First-principles data

When La3RuSb [Pm-3m] is calculated with HISS, the bulk elastic modulus is 57 GPa.
We ran PBEsol on orthorhombic iron tetraboride and found that its bulk elastic modulus is 292 GPa. In the lab, it shows a bulk modulus of 252 GPa (orthorhombic Pnnm, 300 K, single crystal X-ray diffraction in diamond anvil cell).
We ran PET-OMat-S+D3(BJ) (machine-learned potential) on MgCdSn2P4 [I-4] and found that its bulk elastic modulus is 61 GPa.
We ran PBEsol on BiOsSb [#31] and found that its bulk elastic modulus is 128 GPa.
When BeCdHgS4Zn [#6] is calculated with r2SCAN, the bulk elastic modulus is 71 GPa.
When CuGe2SiSr [#107] is calculated with PBEsol, the bulk elastic modulus is 79 GPa.
When HgSSeZn [#9] is calculated with Stillinger-Weber (force field), the bulk elastic modulus is 70 GPa.
When Mg3O8SiZn3 [#12] is calculated with PBEsol, the bulk elastic modulus is 161 GPa.
When Br2Cl2CsInRb2 [#10] is calculated with PET-OMat-S (machine-learned potential), the bulk elastic modulus is 13 GPa.
When GaAl2N3 [Immm] is calculated with PBEsol, the bulk elastic modulus is 253 GPa.
We ran PBEsol on AlCu4ZnZr2 [#164] and found that its bulk elastic modulus is 140 GPa.
We ran PET-MAD-S 1.6 (machine-learned potential) on AgF2H [#194] and found that its bulk elastic modulus is 46 GPa.